DFT results

## Y2InVO7 (Cm)
DFT-PBEsol results
calculated direct band gap: 3.238 eV

## PbZrO2Se (P4/mmm), at 7.5 GPa
TPSS results
calculated direct band gap: 1.004 eV

## TiSi3C4 (P-4m2), +2.4% uniaxial strain along [001]
DFT-HSE06 results
calculated direct band gap: 2.201 eV

## Al2PAs (R3m), -1.2% biaxial strain in the (0001) plane
HSE06@PBE results
calculated direct band gap: 2.972 eV

## SnSiO4 (P2), at 1.5 GPa
HSE06@PBE results
calculated direct band gap: 4.037 eV

## MgScGaO4 (R3m)
DFT-PBEsol results
calculated direct band gap: 3.279 eV

## Cd2SSe (Cm)
GLLB-SC results
calculated direct band gap: 1.765 eV

## rock-salt sodium hydride
HSE06@PBE results
calculated direct band gap: 5.815 eV

## A-type lutetium oxide (P-3m1)
optB88-vdW results
calculated direct band gap: 3.810 eV
measured: Lu2O3 (cubic, Ia-3): band gap = 5.8 eV

## GaS (R-3m)
DFT (LDA) results
calculated direct band gap: 1.594 eV
measured: GaS (3-layer polytype, R-3m): band gap = 2.55 eV (film, room-temperature photoluminescence)

## InGaAl2S6 (R3)
DFT-PBE results
calculated direct band gap: 1.367 eV

## BaSr2Zr3O9 (P4/mmm)
HSE06@PBE results
calculated direct band gap: 5.473 eV

## rutile-type silica
B3LYP results
calculated direct band gap: 7.448 eV
measured: optical gap = 8.75 eV (single crystal, 290 K, optical absorption threshold)

## Mg2STe (P3m1)
DFT-PBEsol results
calculated direct band gap: 1.469 eV

## Sr2AlSbO6 (Fm-3m), at 20 GPa
HSE06@PBE results
calculated direct band gap: 4.920 eV

## Sr3PSb (Pmm2)
HSE06@PBE results
calculated direct band gap: 0.809 eV